First-principles data

## orthorhombic YAsS (space group Cmce, orthorhombic)
r²SCAN+rVV10 results
volume: 20.6 Å³/atom

## orthorhombic BiCuTe2 (space group Pnma, orthorhombic)
r²SCAN+D4 results
volume: 29.9 Å³/atom

## trigonal NiAu2Sn6 (space group P-3m1, trigonal)
r²SCAN results
volume: 23.5 Å³/atom

## rhombohedral Na2NbSbO6 (space group R-3, rhombohedral)
r²SCAN results
volume: 12.9 Å³/atom

## cubic LaPt4Hg (space group F-43m, cubic)
r²SCAN results
volume: 18.9 Å³/atom

## tetragonal KBa4GeSe4 (space group P-42m, tetragonal)
r²SCAN results
volume: 36.3 Å³/atom

## La2HfTaO7F (space group P-1)
HSE06 results
volume: 14.0 Å³/atom

## Cu3PS4 (space group I-42m)
r²SCAN+rVV10 results
volume: 16.9 Å³/atom
experimental value: Cu3PS4 (Pmn21): volume = 17.52 Å³/atom (diffraction)

## hexagonal manganese monoantimonide
r²SCAN results
volume: 21.6 Å³/atom
experimental value: volume = 21.57 Å³/atom (diffraction)

## RbKCu2Te2 (space group P-3m1)
r²SCAN results
volume: 29.8 Å³/atom

## orthorhombic barium molybdate(VI) (space group Pna21, orthorhombic)
r²SCAN+U results
volume: 17.0 Å³/atom
experimental value: BaMoO4 (I41/a): volume = 16.67 Å³/atom (298 K, diffraction)

## tetragonal Ni3Ru3Al4Te2 (space group P-4m2, tetragonal)
HSE06 results
volume: 16.4 Å³/atom

## trigonal Al5GeSe4 (space group P-3m1, trigonal)
r²SCAN results
volume: 25.5 Å³/atom

## hexagonal TiNiPd2 (space group P63/mmc, hexagonal)
r²SCAN results
volume: 13.7 Å³/atom

## rhombohedral CuTiSe2 (space group R3m, rhombohedral)
optB86b-vdW results
volume: 19.0 Å³/atom

## triclinic Cu15Al16RhTe16S16 (space group P1, triclinic), ISPIN = 1
B3LYP results
volume: 23.8 Å³/atom